First-principles data

With r2SCAN, we obtain for K2PbSTe (P21/m) a volume of 39.2 Å³/atom.
When ZnP2 (P43212) is measured, the volume is 19.82 Å³/atom (diffraction). With r2SCAN, we obtain for zinc diphosphide (Pna21) a volume of 19.7 Å³/atom.
With SCAN+rVV10, we obtain for SnSTe (P63mc) a volume of 27.1 Å³/atom.
Calculations on BaHfSiO5 (C2/c) with OFR2 yield a volume of 14.0 Å³/atom.